Simulation summary

| crystal | space group | system | method | calculated smallest direct gap [eV] | experiment |
|---|---|---|---|---|---|
| rhombohedral Li2 O6 Ta1 V1 | R3, rhombohedral | - | HSE06+D3(BJ) | 3.957 | - |
| rhombohedral Cd1 N2 Si1 | R3m, rhombohedral | (0001)-plane biaxial strain: +1% | HSE06 | 0.556 | - |
| beta-NaS | - | +3% biaxial (0001) strain at constant perpendicular cell length | PBEsol | 1.259 | - |
| trigonal Cd1 Hg1 S1 Se1 | P3m1, trigonal | (0001)-plane biaxial strain: +2% | PBE0 | 1.243 | - |
| orthorhombic Hf3 O8 Zr1 | Amm2, orthorhombic | +5.4% shear deformation between [010] and [100] | PBE0 | 6.501 | - |
| Sn1 Te2 Zn1 | - | atomically thin sheet, biaxial strain ε_∥ = -1.5% | LAK | 1.460 | - |
| monoclinic Mg3 O7 Zn4 | Cm, monoclinic | ordering with Cm symmetry, 52% of pairs unlike | PBE0@PBE | 4.192 | - |
| orthorhombic Nb1 O4 Sc1 | Cmmm, orthorhombic | - | WC | 2.225 | Nb1 O4 Sc1 (monoclinic wolframite-type, P2/c): band gap 4.8 eV (powder, UV-vis diffuse reflectance) |
| AlB2N3 | Cmc21 | - | PBE0@PBE | 6.549 | - |
| CuSbOS | R3m | at 8 GPa | r2SCAN | 1.749 | - |
| Be2Cd2Se3Te | Pmm2 | - | GLLB-SC | 1.631 | - |
| Al3As2Sb | Cm | - | GW (G₀W₀@PBE) | 1.675 | - |
| tetragonal Ba1 Te3 | P-42₁m, tetragonal | - | vdW-DF2 | 0.841 | - |
| monoclinic Cu3 In2 O6 Sc1 | C2/m, monoclinic | +1.6% biaxial (001) strain at constant perpendicular cell length | PBEsol | 1.017 | - |
| rhombohedral S3 Se2 Zn5 | R3m, rhombohedral | - | HSEsol | 2.501 | - |
| hexagonal Ge1 In2 Mg1 O6 | P-6m2, hexagonal | - | r2SCAN | 0.710 | - |
| rock-salt RbCl | - | pressure: 3 GPa | PBE | 5.394 | RbCl (rocksalt, Fm-3m) at ambient pressure: band gap 8.2 eV (80 K, direct, Γ15(3/2)-Γ1 interband threshold, optical absorption) |
| orthorhombic Mo2 S3 Se1 | Pmm2, orthorhombic | - | PBE+D3(BJ) | 1.168 | - |
| trigonal Ga1 In1 N2 | P3m1, trigonal | (11-20)-plane biaxial strain: -1.5% | AM05 | 0.374 | In0.5Ga0.5N (alloy, wurtzite, P63mc): band gap 1.75 eV (film, 295 K, optical absorption) |
| YSc2InN4 | P4mm | -2.25% biaxial strain in the (001) plane | PBEsol | 0.320 | - |
| orthorhombic Ge1 O8 Sn3 | Pmmm, orthorhombic | - | HSE06@PBE | 2.266 | - |
| orthorhombic F3 Li1 Zn1 | Cmcm, orthorhombic | pressure: 4 GPa | revPBE | 4.834 | - |
| tetragonal O2 Zr1 | P4₂/nmc, tetragonal | - | HSE06@PBE | 6.224 | O2 Zr1 (tetragonal, P42/nmc): smallest direct gap 5.87 eV (film, nanostructure, 5 nm layers in Al2O3 nanolaminate, Al2O3 absorption subtracted, optical transmission and reflection) |
| MgCdZn2S4 | P3m1 | +1% biaxial strain in the (0001) plane, other dimensions held | PBEsol | 1.741 | - |